When V<sub>2</sub>PdCu [P4/mmm] is calculated with r2SCAN meta-GGA, the atomic volume is 13.2 Å³/atom.
When hafnon (hafnium orthosilicate) (uniaxial strain ∥ [001]: +0.5%) is calculated with SCAN+rVV10, the atomic volume is 10.6 Å³/atom. Measurements on unstrained HfSiO4 (I41/amd) find a volume of 10.73 Å³/atom (diffraction).